| Compound | Space group | System | Method | Remark | Average volume per atom [Å3/atom] | measured |
|---|---|---|---|---|---|---|
| B1 CdSe | - | started as rocksalt | revPBE+D3(BJ) | - | 22 | CdSe (P63mc): volume = 28.05 Å³/atom (diffraction) |
| Ag2S | Cmcm | +2.4% biaxial strain in the (100) plane | PBE | - | 22 | unstrained Ag2S (P21/c): volume = 18.95 Å³/atom (diffraction) |
| ScAlN2 | P3m1 | -3% biaxial strain in the (0001) plane | PET-OMAD-S (machine-learned potential) | - | 12 | - |
| ZrNbSi2O8 | Amm2 | at 1.5 GPa | PET-OMat-S (machine-learned potential) | doubtful: it relaxed to a cell whose proportions differ from the given one's by over 8% | 12 | - |
| GaAu3Zn3Sb | R3m | - | PBEsol | - | 18 | - |
| Li2ZnOSe | P4/mmm | +1.2% uniaxial strain along [100] | PBE+U | - | 13 | - |
| Zn3Zr | I4/mmm | - | r2SCAN | - | 16 | - |
| GeSi2O6 | C2 | -3% uniaxial strain along [100] | rigid-ion Morse (force field) | - | 13 | - |
| C15 CaPd2 | Fd-3m | - | r2SCAN+rVV10 | - | 19 | - |
| Cs2V5O13 | I4mm | - | PBE+U | - | 20 | - |
| NiPd | R-3m | - | r2SCAN | - | 13 | - |
| TaTi | Cmmm | -0.8% uniaxial strain along [100] | PET-OMAD-S (machine-learned potential) | - | 17 | - |
| TiSiO4 | Cmmm | - | PBEsol | - | 9 | - |
| Sr2ZrSnO6 | Amm2 | - | SevenNet-0+D3(BJ) (machine-learned potential) | - | 14 | - |
| In3Sb | Pmm2 | -3.6% biaxial strain in the (100) plane | LDA | - | 25 | - |
| SnSi3C2Ge2 | Cmm2 | - | r2SCAN | - | 16 | - |